DFT results

Al2Rh (Pnma)
functional: r2SCAN
cell volume per atom: 14.5 Å³/atom

layered perovskite MnRb2F4
functional: r2SCAN
cell volume per atom: 17.7 Å³/atom

Pt3Li2S4 (P2_1/c)
functional: r2SCAN+rVV10
cell volume per atom: 16.0 Å³/atom

La2RbBr5 (I4/mcm)
functional: r2SCAN+rVV10
cell volume per atom: 31.2 Å³/atom

BaThBr6 (C2/m)
functional: r2SCAN+rVV10
cell volume per atom: 33.7 Å³/atom

Ba2CrUO6 (Fm-3m)
functional: r2SCAN
cell volume per atom: 14.4 Å³/atom

TiCrO3 (R3c)
functional: r2SCAN
cell volume per atom: 10.0 Å³/atom

Li2ZnGe (P63/mmc)
functional: PBE
cell volume per atom: 16.5 Å³/atom
observed: Li2ZnGe (F-43m): volume = 14.28 Å³/atom (diffraction)